DFT results

nickel (Ni) | SCAN | density of electronic states g(E) within roughly 0.2 eV on either side of the Fermi level: 1.123 states/eV per atom | Fermi-surface average of v_F: 3.811 10⁵ m/s | spin polarization P close to the Fermi level: -75.45 % | maximum atom-resolved spin moment: 0.845 μB; vs experiment: ordered moment 0.6 μB (for Ni, reduced to saturation at 0 K)
palladium (Pd) (I4/mmm) | DFT (PBE) | density of electronic states g(E) within roughly 0.2 eV on either side of the Fermi level: 1.593 states/eV per atom | Fermi-surface average of v_F: 3.971 10⁵ m/s | E − E_hcp: 7.89 meV/atom
smithsonite (ZnCO3) (R-3c) | PBE0@PBE | computed E_g (direct): 7.743 eV
NiZn₅O₆ (P3m1), -2% isotropic strain within the (0001) plane | DFT (PBEsol) | a-axis lattice constant: 3.161 angstrom | unit-cell edge length c: 15.96 angstrom | ρ: 5.790 g/cm^3 | mean nearest-neighbor separation: 1.953 angstrom | minimum first-shell distance around Zn: 1.954 angstrom | first-shell Zn bond distance (max.): 1.971 angstrom
zirconium silicate (ZrSiO₄) (F4̄3m), -1% isotropic strain within the (110) plane | DFT-LDA | atomic volume: 22.7 Å³ per atom; vs experiment: unstrained ZrSiO4 (I41/amd): volume 10.95 Å³/atom (diffraction)
chalcopyrite copper indium diselenide | PET-OMat-S+D3(BJ) (machine-learned potential) (remark: without LO-TO splitting) | highest-frequency Γ mode without LO–TO splitting: 212 1/cm; vs experiment: highest zone-centre phonon 212 cm⁻¹ (unpolarised far-infrared reflectivity)
ZnH₂O₂, 2D form | r2SCAN meta-GGA (remark: doubtful) | directional harmonic mean hole mass ⟨1/m_h*⟩⁻¹: 1.310 m₀
AlB₃N₄ (Pmm2), at 1.5 GPa | PET-OMAD-S+D3(BJ) (machine-learned potential) | atomic volume: 9.2 Å³ per atom
CdHgSTe (P3m1), -1% isotropic strain within the (0001) plane | DFT (PBEsol) | minimum optical phonon frequency ω_min at the Γ point (imaginary modes negative): 19.77 1/cm
BaSrZr₂O₆ (Amm2) | rigid-ion Morse (force field) (remark: doubtful) | bulk modulus: 181 GPa
Sn₃As₂ (Pn3̄m) | DFT (PBEsol) | atomic volume: 29.8 Å³ per atom
TaNb₃V₂N₆ (P3m1), +1.5% isotropic strain within the (0001) plane | r2SCAN meta-GGA | out-of-plane strain ε_⊥ for the (0001) orientation: -0.478 %